DFT results

Within DFT (PBEsol), B2 cobalt monoaluminide (+2.25% uniaxial strain along [110]) (remark: without LO-TO splitting) is found to have a maximum zone-center phonon frequency (no LO-TO splitting) of 349 cm^-1.

BaAuAs (P63/mmc) was studied in DFT (PBEsol) (remark: without LO-TO splitting), where its maximum zone-center phonon frequency (no LO-TO splitting) equals 152 cm^-1.

rock-salt strontium monosulfide (Fm3̄m) (+1.2% uniaxial strain along [111]) was studied in DFT (PBEsol) (remark: without LO-TO splitting), where its maximum zone-center phonon frequency (no LO-TO splitting) equals 184 cm^-1. As measured, unstrained SrS (NaCl type, Fm-3m) has a zone-centre TO phonon of 194 cm⁻¹.

Within DFT (PBEsol), ZrTiSi (R3m) (remark: without LO-TO splitting) is found to have a maximum zone-center phonon frequency (no LO-TO splitting) of 400 cm^-1.

CdAu3 (Pm-3m) was studied in DFT (PBEsol) (remark: without LO-TO splitting), where its maximum zone-center phonon frequency (no LO-TO splitting) equals 148 cm^-1.

Within DFT (PBEsol), ZrPdSn (F4̄3m) (remark: without LO-TO splitting) is found to have a maximum zone-center phonon frequency (no LO-TO splitting) of 199 cm^-1.

Within PET-OMAD-S (machine-learned potential), rock-salt lanthanum monotelluride (Fm3̄m) (remark: without LO-TO splitting) is found to have a maximum zone-center phonon frequency (no LO-TO splitting) of 145 cm^-1.

KScO2 (R-3m) was studied in DFT (PBEsol) (remark: without LO-TO splitting), where its maximum zone-center phonon frequency (no LO-TO splitting) equals 520 cm^-1.

InBNP (R3m) was studied in DFT (PBEsol) (remark: without LO-TO splitting), where its maximum zone-center phonon frequency (no LO-TO splitting) equals 953 cm^-1.

Within DFT (PBEsol), TiTaNb₂ (Fm3̄m) (remark: without LO-TO splitting) is found to have a maximum zone-center phonon frequency (no LO-TO splitting) of 210 cm^-1.

CoTiAl₃ (P3m1) was studied in PET-OMat-S (machine-learned potential) (remark: without LO-TO splitting), where its maximum zone-center phonon frequency (no LO-TO splitting) equals 393 cm^-1.

Within DFT (PBEsol), LuBi₂O₄Br (P4/mmm) (remark: without LO-TO splitting) is found to have a maximum zone-center phonon frequency (no LO-TO splitting) of 537 cm^-1.

Within DFT (PBEsol), cubic cadmium monosulfide (F4̄3m) (remark: without LO-TO splitting) is found to have a maximum zone-center phonon frequency (no LO-TO splitting) of 235 cm^-1. In experiments on CdS (F-43m), the highest zone-centre phonon is 246 cm⁻¹ (film, 4.1 nm, 100 K, in situ resonant Raman).

Within DFT (PBEsol), O3-NaRhO₂ (remark: without LO-TO splitting) is found to have a maximum zone-center phonon frequency (no LO-TO splitting) of 517 cm^-1.

Within DFT (PBE), NaCl-type yttrium monoantimonide (on the lattice of LaSb) (remark: without LO-TO splitting) is found to have a maximum zone-center phonon frequency (no LO-TO splitting) of 104 cm^-1.

beta-Sn (I41/amd) (+4.5% biaxial strain in the (001) plane, other dimensions held) was studied in DFT (PBEsol) (remark: without LO-TO splitting), where its maximum zone-center phonon frequency (no LO-TO splitting) equals 97 cm^-1. As measured, Sn (β-Sn, I41/amd) has a highest zone-centre phonon of 126.6 cm⁻¹ (Γ5 mode, zero-pressure value of fit to pressure data, Raman spectroscopy).